Mg₂Pb₃S₃Se₂ (Imm2, no. 44), (001) biaxial strain, ε = -1%
functional: DFT-HSE06
unit-cell edge length a: 3.978 Å
unit-cell parameter b: 5.797 Å
unit-cell parameter c: 20.80 Å
volumetric mass density: 6.399 g/cc
average nearest-neighbor distance ⟨dNN⟩: 2.744 Å
minimum first-shell distance around Pb: 2.808 Å

Sc₄RhCu₂Ga (R3̄m, no. 166)
functional: DFT-r2SCAN
unit-cell edge length a: 4.613 Å
unit-cell parameter c: 22.66 Å
volumetric mass density: 5.723 g/cc
average nearest-neighbor distance ⟨dNN⟩: 2.783 Å

SbPOCl₈ (Pnma, no. 62), 0.5 GPa
functional: r²SCAN+D3(BJ)
unit-cell edge length a: 16.06 Å
unit-cell parameter b: 7.880 Å
unit-cell parameter c: 8.726 Å
volumetric mass density: 2.720 g/cc
average nearest-neighbor distance ⟨dNN⟩: 2.074 Å
minimum first-shell distance around Sb: 2.162 Å
measured: SbPOCl8 (Pnma): a = 16.42, b = 8.06, c = 8.93 Å (diffraction, on the paper's own axes)

double perovskite Ca₂CoTeO₆, without spin polarization
functional: DFT-r2SCAN
unit-cell edge length a: 5.394 Å
unit-cell parameter b: 5.498 Å
unit-cell parameter c: 9.343 Å
volumetric mass density: 5.294 g/cc
average nearest-neighbor distance ⟨dNN⟩: 2.044 Å
measured: Ca2CoTeO6 (P21/c): a = 5.457 Å (295 K, X-ray and neutron powder diffraction, on the paper's own axes)

In₄GaSb₅ (I4̄, no. 82)
functional: DFT-PBEsol
unit-cell edge length a: 10.18 Å
unit-cell parameter c: 6.442 Å
volumetric mass density: 5.664 g/cc
average nearest-neighbor distance ⟨dNN⟩: 2.738 Å
minimum first-shell distance around In: 2.815 Å
maximum first-shell In–neighbour separation r_max: 2.826 Å

tetrafluorogermane (I4̄3m, no. 217), 2 GPa
functional: r²SCAN+D3(BJ)
unit-cell edge length a: 5.102 Å
volumetric mass density: 3.717 g/cc
average nearest-neighbor distance ⟨dNN⟩: 1.698 Å
measured: GeF4 (phase not stated) at ambient pressure: density 3.148 g/cm³ (78 K)

LiAlZr₂O₆ (Pmm2, no. 25)
functional: DFT-r2SCAN
unit-cell edge length a: 3.439 Å
unit-cell parameter b: 9.270 Å
unit-cell parameter c: 4.025 Å
volumetric mass density: 4.042 g/cc
average nearest-neighbor distance ⟨dNN⟩: 1.972 Å

TiWMoCo (Imm2, no. 44)
functional: DFT-PBEsol
unit-cell edge length a: 3.130 Å
unit-cell parameter b: 4.252 Å
unit-cell parameter c: 8.575 Å
volumetric mass density: 11.25 g/cc
average nearest-neighbor distance ⟨dNN⟩: 2.636 Å
minimum first-shell distance around W: 2.632 Å

FeAu₂In (Pmmm, no. 47)
functional: DFT-PBEsol
unit-cell edge length a: 3.992 Å
unit-cell parameter b: 4.045 Å
unit-cell parameter c: 4.103 Å
volumetric mass density: 14.15 g/cc
average nearest-neighbor distance ⟨dNN⟩: 2.842 Å
minimum first-shell distance around Au: 2.842 Å

BeAs₂ (C2/c, no. 15), (001) biaxial strain, ε = -1.6%
functional: DFT-HSE06
unit-cell edge length a: 10.48 Å
unit-cell parameter b: 10.48 Å
unit-cell parameter c: 8.428 Å
volumetric mass density: 4.796 g/cc
average nearest-neighbor distance ⟨dNN⟩: 2.212 Å
minimum first-shell distance around As: 2.188 Å

SnPtO₄ (Cmmm, no. 65), (100) biaxial strain, ε = +0.75%
functional: DFT-r2SCAN
unit-cell edge length a: 6.523 Å
unit-cell parameter b: 6.649 Å
unit-cell parameter c: 3.222 Å
volumetric mass density: 8.978 g/cc
average nearest-neighbor distance ⟨dNN⟩: 2.014 Å
minimum first-shell distance around Pt: 1.992 Å

Nb₄WSe₁₀ (R3m, no. 160), (0001) biaxial strain, ε = -1.5%
functional: r²SCAN+rVV10
unit-cell edge length a: 3.380 Å
unit-cell parameter c: 97.00 Å
volumetric mass density: 6.983 g/cc
average nearest-neighbor distance ⟨dNN⟩: 2.575 Å
minimum first-shell distance around W: 2.545 Å
maximum first-shell W–neighbour separation r_max: 2.546 Å

RhNi2Cu2Al5 (P4mm), +0.5% biaxial strain in the (001) plane
functional: DFT-r2SCAN
unit-cell edge length a: 2.955 Å
unit-cell parameter c: 14.37 Å
volumetric mass density: 6.381 g/cc
average nearest-neighbor distance ⟨dNN⟩: 2.518 Å
minimum first-shell distance around Ni: 2.473 Å
maximum first-shell Ni–neighbour separation r_max: 2.955 Å

Ag2Zn2F7 (C2/m)
functional: DFT-PBEsol
unit-cell edge length a: 6.849 Å
unit-cell parameter b: 9.061 Å
unit-cell parameter c: 5.586 Å
volumetric mass density: 4.606 g/cc
average nearest-neighbor distance ⟨dNN⟩: 1.982 Å
angle between the a and c axes of the conventional cell: 94.14 deg

BaCuNiF₆ (C2, no. 5)
functional: DFT-r2SCAN
unit-cell edge length a: 5.451 Å
unit-cell parameter b: 8.971 Å
unit-cell parameter c: 5.601 Å
volumetric mass density: 4.532 g/cc
average nearest-neighbor distance ⟨dNN⟩: 2.018 Å
angle between the a and c axes of the conventional cell: 92.08 deg

Zr10MoW (P-1)
functional: DFT-r2SCAN
unit-cell edge length a: 5.815 Å
unit-cell parameter b: 6.846 Å
unit-cell parameter c: 7.716 Å
volumetric mass density: 7.546 g/cc
average nearest-neighbor distance ⟨dNN⟩: 2.880 Å

MAX-phase Zr₂InN
functional: DFT-r2SCAN
unit-cell edge length a: 3.292 Å
unit-cell parameter c: 14.90 Å
volumetric mass density: 7.390 g/cc
average nearest-neighbor distance ⟨dNN⟩: 2.487 Å
measured: a = 3.27, c = 14.83 Å (MAX phase), density 7.53 g/cm³ (hexagonal, X-ray density)

Sc₂Pt₈As (P4/mmm, no. 123)
functional: DFT-r2SCAN
unit-cell edge length a: 3.987 Å
unit-cell parameter c: 11.14 Å
volumetric mass density: 16.18 g/cc
average nearest-neighbor distance ⟨dNN⟩: 2.691 Å

Zr₇C₃N₄ (R3̄m, no. 166)
functional: DFT-r2SCAN
unit-cell edge length a: 3.287 Å
unit-cell parameter c: 56.22 Å
volumetric mass density: 6.917 g/cc
average nearest-neighbor distance ⟨dNN⟩: 2.298 Å
minimum first-shell distance around C: 2.288 Å
maximum first-shell C–neighbour separation r_max: 2.355 Å

Ti₆MnCo (I4/mmm, no. 139), 6 GPa
functional: DFT-r2SCAN
unit-cell edge length a: 4.165 Å
unit-cell parameter c: 13.32 Å
volumetric mass density: 5.766 g/cc
average nearest-neighbor distance ⟨dNN⟩: 2.598 Å
minimum first-shell distance around Mn: 2.538 Å
maximum first-shell Mn–neighbour separation r_max: 2.538 Å

PdTaF₆ (Fm3̄m, no. 225), 4 GPa
functional: DFT-r2SCAN
unit-cell edge length a: 8.352 Å
volumetric mass density: 4.576 g/cc
average nearest-neighbor distance ⟨dNN⟩: 1.945 Å
minimum first-shell distance around F: 1.897 Å
maximum first-shell F–neighbour separation r_max: 1.897 Å
volumetric strain: -7.815 %

AgAl3Bi2Se2 (P-4m2), at 1 GPa
functional: DFT-HSE06
unit-cell edge length a: 4.263 Å
unit-cell parameter c: 12.24 Å
volumetric mass density: 5.708 g/cc
average nearest-neighbor distance ⟨dNN⟩: 2.580 Å
minimum first-shell distance around Al: 2.484 Å
maximum first-shell Al–neighbour separation r_max: 2.686 Å

V₄TiC₅ (R3̄m, no. 166), 3 GPa
functional: DFT-r2SCAN
unit-cell edge length a: 2.946 Å
unit-cell parameter c: 36.08 Å
volumetric mass density: 5.727 g/cc
average nearest-neighbor distance ⟨dNN⟩: 2.072 Å
minimum first-shell distance around Ti: 2.123 Å
maximum first-shell Ti–neighbour separation r_max: 2.123 Å

elemental bismuth-IV (Cmce, no. 64), (010) biaxial strain, ε = -2.25%
functional: DFT-PBEsol
unit-cell edge length a: 11.08 Å
unit-cell parameter b: 6.823 Å
unit-cell parameter c: 6.390 Å
volumetric mass density: 11.49 g/cc
average nearest-neighbor distance ⟨dNN⟩: 3.285 Å
minimum first-shell distance around Bi: 3.255 Å
measured: Bi (Cmce): a = 4.53, c = 4.87 Å (film, 1 layer, 295 K, STM, on the paper's own axes); unstrained Bi (arsenic structure, R-3m): density 9.75 g/cm³

YGe₃ (Cmcm, no. 63), (100) biaxial strain, ε = -1%
functional: DFT-r2SCAN
unit-cell edge length a: 4.045 Å
unit-cell parameter b: 20.87 Å
unit-cell parameter c: 3.865 Å
volumetric mass density: 6.245 g/cc
average nearest-neighbor distance ⟨dNN⟩: 2.594 Å
minimum first-shell distance around Y: 2.952 Å

RbNiO6I (P312), at 6 GPa
functional: DFT-HSE06
remark: doubtful: two programs disagree under PBEsol
unit-cell edge length a: 4.873 Å

HfNb₂Pd₁₅Si₃ (Cmmm, no. 65), under uniaxial strain of -1.6% in the [010] direction
functional: DFT-r2SCAN
unit-cell edge length a: 5.610 Å
unit-cell parameter b: 16.54 Å
unit-cell parameter c: 6.915 Å
volumetric mass density: 10.58 g/cc
average nearest-neighbor distance ⟨dNN⟩: 2.531 Å
minimum first-shell distance around Si: 2.442 Å

BiNbO4 (P-1), +1% biaxial strain in the (010) plane
functional: DFT-r2SCAN
unit-cell edge length a: 5.603 Å
unit-cell parameter b: 7.617 Å
unit-cell parameter c: 8.021 Å
volumetric mass density: 7.288 g/cc
average nearest-neighbor distance ⟨dNN⟩: 1.977 Å
minimum first-shell distance around O: 1.834 Å
measured: BiNbO4 (P-1): a = 5.538, b = 7.618, c = 7.932 Å (single crystal, single-crystal X-ray diffraction, on the paper's own axes); unstrained BiNbO4 (phase not stated): density 7.297 g/cm³ (from XRD lattice parameters)

Cd2Hg4S3Se3 (Cm)
functional: DFT-r2SCAN
unit-cell edge length a: 18.57 Å
unit-cell parameter b: 4.284 Å
unit-cell parameter c: 8.565 Å
volumetric mass density: 6.814 g/cc
average nearest-neighbor distance ⟨dNN⟩: 2.597 Å
angle between the a and c axes of the conventional cell: 103.3 deg

Cd3Mg3S2Se4 (P3m1), -1% uniaxial strain along [11-20]
functional: DFT-HSE06
unit-cell edge length a: 4.227 Å
unit-cell parameter c: 20.57 Å
volumetric mass density: 4.153 g/cc
average nearest-neighbor distance ⟨dNN⟩: 2.545 Å
minimum first-shell distance around Mg: 2.441 Å
maximum first-shell Mg–neighbour separation r_max: 2.581 Å

TiPt₄S₄Se₆ (P3m1, no. 156)
functional: r²SCAN+D3(BJ)
unit-cell edge length a: 3.626 Å
unit-cell parameter c: 26.93 Å
volumetric mass density: 7.748 g/cc
average nearest-neighbor distance ⟨dNN⟩: 2.464 Å
minimum first-shell distance around S: 2.403 Å
maximum first-shell S–neighbour separation r_max: 2.447 Å

WNi₇ (P6̄m2, no. 187), under uniaxial strain of -1.5% in the [11̄00] direction
functional: DFT-r2SCAN
unit-cell edge length a: 4.964 Å
unit-cell parameter c: 4.077 Å
volumetric mass density: 11.23 g/cc
average nearest-neighbor distance ⟨dNN⟩: 2.458 Å
minimum first-shell distance around Ni: 2.437 Å
maximum first-shell Ni–neighbour separation r_max: 2.573 Å